First-principles data

At the sX-LDA level, chalcopyrite cadmium tin arsenide (+3% (001) biaxial strain, out-of-plane dimension fixed) shows a strain energy per atom of 18.45 meV atom⁻¹ and a mean in-plane stress (negative in compression) of 3.429 GPa.
According to MACE-MPA-0 (machine-learned potential), Mg3Rh2 (P-3m1) has a formation energy of -0.31 eV per atom.
At the HSEsol level, Mn4Hg2S5Se (P3m1) shows a calculated band gap of 1.01 eV.
At the DFT-LDA level, MnS6F2 (C2/m) (no spin) shows a calculated band gap of 0.00 eV.
According to SevenNet-l3i5 (machine-learned potential), cubic calcium titanium oxide (Pm-3m) has a cell volume per atom of 11.8 Å^3/atom. As measured, CaTiO3 (Pnma) has a volume of 11.17 Å³/atom (diffraction).
According to HSEsol, Al3Fe5 (Im-3m) has a mean density of states in a window of roughly ±0.2 eV centred on E_F of 0.231 states/eV per atom, a degree of spin polarisation around E_F of 0.18 % and a largest atomic spin magnetic moment of 2.997 μB.
At the SevenNet-l3i5 (machine-learned potential) level, MoNiRu2 (P4/mmm) (uniaxially strained by +1.6% along [100]) shows a strain energy per atom of 2.111 meV atom⁻¹ and a tension-positive uniaxial stress of 3.123 GPa.
According to PET-OMat-S (machine-learned potential), NbPt (Pnma) has a K_0 of 212 GPa.
According to OFR2, AlCu3S4 (I-42m) (remark: doubtful: it includes the strain energy of another functional's geometry) has a formation energy of -0.59 eV per atom.
At the PBEsol+SOC level, BaGe2Mn2 (I4/mmm) (↑↓↑↓ spin stacking of (100) planes) shows a mean density of states in a window of roughly ±0.4 eV centred on E_F of 0.665 states/eV per atom, a largest atomic spin magnetic moment of 2.917 μB, a magnitude of the largest atomic orbital magnetic moment of 0.007 μB and an energy difference ΔE with respect to the ferromagnetically initialised state of 15.10 meV per Mn atom. In the lab, BaGe2Mn2 (I4/mmm) shows an ordered moment of 3.6 μB (for Mn, roughly, at 2 K, by neutron diffraction).
According to r2SCAN meta-GGA, Al3BN2P2 (P3m1) has a mean density of states in a window of roughly ±0.2 eV centred on E_F of 0.034 states/eV per atom.
At the GLLB-SC level, Sr2CaB2Se6 (C2/m) shows a calculated band gap of 2.76 eV.